Simulation summary

When YZn4Al8 [I4/mmm] is calculated with PBE, the density is 4.231 g/cm³, the mean distance to the nearest neighbour is 2.691 Å, the lattice constant a is 9.294 Å, the lattice constant c is 5.145 Å and the mean distance from the Zn site to its 10 nearest neighbours is 2.717 Å. When gallium orthotantalate [P3121] is calculated with LDA, the density is 5.148 g/cm³, the mean distance to the nearest neighbour is 1.816 Å, the lattice constant a is 5.434 Å, the lattice constant c is 11.91 Å and the mean distance from the Ta site to its 4 nearest neighbours is 1.843 Å. When Pd3Be2 [Fmmm] is calculated with r2SCAN, the density is 9.401 g/cm³, the mean distance to the nearest neighbour is 2.388 Å, the lattice constant a is 3.928 Å, the lattice constant b is 3.933 Å, the lattice constant c is 15.43 Å and the mean distance from the Be site to its 12 nearest neighbours is 2.538 Å. When ordered Mg0.5Cd0.5S0.75Se0.25 [P3m1] is calculated with PBEsol, the density is 3.803 g/cm³, the mean distance to the nearest neighbour is 2.498 Å, the lattice constant a is 4.116 Å, the lattice constant c is 13.35 Å and the mean distance from the Cd site to its 4 nearest neighbours is 2.548 Å. We ran PBE on ordered GaTa0.5Nb0.5N2 [P-6m2] and found that its density is 9.519 g/cm³, its mean distance to the nearest neighbour is 2.147 Å, its lattice constant a is 2.985 Å, its lattice constant c is 10.61 Å and its mean distance from the Ga site to its 6 nearest neighbours is 2.119 Å. When Cu2CdSnSe4 (I-42m) is measured, the density is 5.75 g/cm³ (tetragonal, experimental) and a = 5.825, c = 11.389 Å (295 K, powder XRD). When stannite copper cadmium tin selenide [I-42m] is calculated with PBE, the density is 5.510 g/cm³, the mean distance to the nearest neighbour is 2.499 Å, the lattice constant a is 5.916 Å, the lattice constant c is 11.61 Å and the mean distance from the Cd site to its 4 nearest neighbours is 2.686 Å. We ran PBEsol on GaNi4CuSe8 [F-43m] (+0.75% isotropic strain within the (110) plane) and found that its density is 6.429 g/cm³, its mean distance to the nearest neighbour is 2.398 Å, its shortest distance from Cu to its first shell of neighbours is 2.392 Å and its longest distance from Cu to its first shell of neighbours is 2.397 Å. We ran LDA on ordered Ga0.5In0.5N [P3m1] and found that its density is 6.779 g/cm³, its mean distance to the nearest neighbour is 1.991 Å, its lattice constant a is 3.320 Å, its lattice constant c is 10.91 Å and its mean distance from the N site to its 4 nearest neighbours is 2.040 Å. Experiment gives unstrained CdIn2O4 (spinel, Fd-3m) a density of 6.92 g/cm³ (powder). We ran PBE on cubic spinel cadmium indium oxide (+0.8% isotropic strain within the (001) plane) and found that its density is 6.601 g/cm³, its mean distance to the nearest neighbour is 2.215 Å, its shortest distance from In to its first shell of neighbours is 2.211 Å, its longest distance from In to its first shell of neighbours is 2.225 Å and its strain normal to the (001) plane is -1.045 %. Measurements on CdTiO3 (R-3) find a density of 5.8 g/cm³ (ilmenite) and a = 5.234, c = 14.822 Å (ilmenite, powder). When ilmenite cadmium titanium oxide is calculated with PBE, the density is 5.681 g/cm³, the mean distance to the nearest neighbour is 1.965 Å, the lattice constant a is 5.295 Å, the lattice constant c is 15.04 Å and the mean distance from the Cd site to its 6 nearest neighbours is 2.343 Å. In experiments on CaTiO3 (Pnma), the density is 4 g/cm³. We ran PBE on calcium titanium oxide [P4mm] and found that its density is 3.541 g/cm³, its mean distance to the nearest neighbour is 1.962 Å, its lattice constant a is 3.770 Å, its lattice constant c is 4.487 Å and its mean distance from the Ca site to its 4 nearest neighbours is 2.367 Å. We ran PBEsol on ordered Pt2Si0.5Ge0.5 [P-6m2] and found that its density is 16.37 g/cm³, its mean distance to the nearest neighbour is 2.525 Å, its lattice constant a is 4.128 Å, its lattice constant c is 6.055 Å and its mean distance from the Pt site to its first shell of neighbours is 2.770 Å. When tin monocarbide [P3m1] is calculated with rVV10, the density is 6.211 g/cm³, the mean distance to the nearest neighbour is 2.088 Å, the lattice constant a is 3.190 Å, the lattice constant c is 11.89 Å and the mean distance from the Sn site to its first shell of neighbours is 2.174 Å. When Ga2InScO6 [R3] is calculated with r2SCAN, the density is 6.032 g/cm³, the mean distance to the nearest neighbour is 1.973 Å, the lattice constant a is 5.224 Å, the lattice constant c is 13.81 Å and the mean distance from the Ga site to its 6 nearest neighbours is 2.023 Å. We ran PBE on ordered Sn0.5Ge2.5N4 [F-43m] ([001] axis strained uniaxially by +1.6%) and found that its density is 6.465 g/cm³, its mean distance to the nearest neighbour is 1.987 Å, its shortest distance from Sn to its first shell of neighbours is 2.043 Å, its longest distance from Sn to its first shell of neighbours is 2.043 Å and its mean transverse strain is -0.509 %. We ran PBE on In2NSb [P-4m2] and found that its density is 6.121 g/cm³, its mean distance to the nearest neighbour is 2.412 Å, its lattice constant a is 3.931 Å, its lattice constant c is 6.415 Å and its mean distance from the N site to its 4 nearest neighbours is 2.259 Å. When Al2SbBi [P-4m2] is calculated with LDA, the density is 5.381 g/cm³, the mean distance to the nearest neighbour is 2.669 Å, the lattice constant a is 4.378 Å, the lattice constant c is 6.194 Å and the mean distance from the Al site to its 4 nearest neighbours is 2.682 Å. When Cs2SrSnCl6 [P4/mmm] is calculated with PBEsol, the density is 3.279 g/cm³, the mean distance to the nearest neighbour is 3.000 Å, the lattice constant a is 5.575 Å, the lattice constant c is 11.16 Å and the mean distance from the Sr site to its 6 nearest neighbours is 2.799 Å. When In5Sn [R32] is calculated with PBEsol, the density is 7.426 g/cm³, the mean distance to the nearest neighbour is 3.299 Å, the lattice constant a is 5.747 Å, the lattice constant c is 16.25 Å and the mean distance from the In site to its 12 nearest neighbours is 3.317 Å. We ran PBEsol on strontium chromium rhenium oxide [Fm-3m] (+1.2% isotropic strain within the (110) plane) (remark: doubtful) and found that its density is 7.239 g/cm³, its mean distance to the nearest neighbour is 2.079 Å, its shortest distance from Cr to its first shell of neighbours is 1.910 Å, its longest distance from Cr to its first shell of neighbours is 1.938 Å and its strain normal to the (110) plane is -1.090 %. When NbTl6AsSe8 [P-43m] (-1% isotropic strain within the (001) plane) is calculated with PBE, the density is 6.588 g/cm³, the mean distance to the nearest neighbour is 2.722 Å, the shortest distance from Se to its first shell of neighbours is 2.373 Å, the longest distance from Se to its first shell of neighbours is 2.419 Å and the strain normal to the (001) plane is 0.590 %. When InSbTe3 [Immm] is calculated with PBE, the density is 6.444 g/cm³, the mean distance to the nearest neighbour is 3.085 Å, the lattice constant a is 4.418 Å, the lattice constant b is 6.273 Å, the lattice constant c is 23.03 Å and the mean distance from the In site to its 6 nearest neighbours is 3.147 Å. We ran PBEsol on GeZrSi2O8 [I-4m2] and found that its density is 4.712 g/cm³, its mean distance to the nearest neighbour is 1.702 Å, its lattice constant a is 6.394 Å, its lattice constant c is 6.000 Å and its mean distance from the Ge site to its 8 nearest neighbours is 2.111 Å. When In2Sc2YN5 [Cmcm] is calculated with r2SCAN, the density is 6.280 g/cm³, the mean distance to the nearest neighbour is 2.280 Å, the lattice constant a is 4.662 Å, the lattice constant b is 23.25 Å and the lattice constant c is 4.668 Å. We ran PBEsol on Al2ScYO6 [P21/c] and found that its density is 4.174 g/cm³, its mean distance to the nearest neighbour is 1.843 Å, its lattice constant a is 5.166 Å, its lattice constant b is 5.194 Å, its lattice constant c is 9.742 Å and its β of the conventional cell is 120.2 °. When Si (cubic, Fd-3m) is measured, the density is 2.33 g/cm³ (298 K). When β-tin elemental silicon [I41/amd] is calculated with PBEsol, the density is 3.104 g/cm³, the mean distance to the nearest neighbour is 2.480 Å, the lattice constant a is 4.782 Å, the lattice constant c is 2.627 Å and the shortest distance from Si to another atom is 2.480 Å. Measurements on unstrained NaCl (face-centred cubic, Fm-3m) find a density of 2.16 g/cm³. We ran PBEsol on table salt ([001] axis strained uniaxially by +1%) and found that its density is 2.202 g/cm³, its mean distance to the nearest neighbour is 2.793 Å, its shortest distance from Cl to its first shell of neighbours is 2.793 Å, its longest distance from Cl to its first shell of neighbours is 2.825 Å and its mean transverse strain is -0.164 %. We ran PBEsol on MnKH3 [Pm-3m] (antiferromagnetic order between adjacent (001) planes) and found that its density is 2.804 g/cm³ and its mean distance to the nearest neighbour is 2.075 Å. We ran PBE on Ga4PAs3 [I-42m] and found that its density is 4.830 g/cm³, its mean distance to the nearest neighbour is 2.433 Å, its lattice constant a is 5.686 Å, its lattice constant c is 11.37 Å and its mean distance from the Ga site to its 4 nearest neighbours is 2.462 Å. When ordered Hf0.5Zr0.5GeO4 [Pmmm] is calculated with PBE, the density is 6.512 g/cm³, the mean distance to the nearest neighbour is 1.989 Å, the lattice constant a is 3.092 Å, the lattice constant b is 6.668 Å, the lattice constant c is 6.716 Å and the mean distance from the Ge site to its 6 nearest neighbours is 1.993 Å. We ran PBE+D3(BJ) on AlB6As7 [Fmm2] and found that its density is 3.932 g/cm³, its mean distance to the nearest neighbour is 1.973 Å, its lattice constant a is 7.117 Å, its lattice constant b is 24.49 Å, its lattice constant c is 5.973 Å and its mean distance from the As site to its first shell of neighbours is 1.962 Å. We ran rev-vdW-DF2 on ordered CdS0.25Se0.5Te0.25 [P4mm] and found that its density is 6.630 g/cm³, its mean distance to the nearest neighbour is 2.753 Å, its lattice constant a is 4.041 Å, its lattice constant c is 11.77 Å and its mean distance from the Cd site to its first shell of neighbours is 2.807 Å.